MS2 predicts that Ni2ZrSn (Fm-3m) has a formation energy per atom of -0.49 eV/atom. optB86b-vdW gives rutile chromium dioxide (No. 136) a volume per atom of 9.4 Å^3/atom. Measurements on it find a volume of 9.50 Å³/atom (diffraction).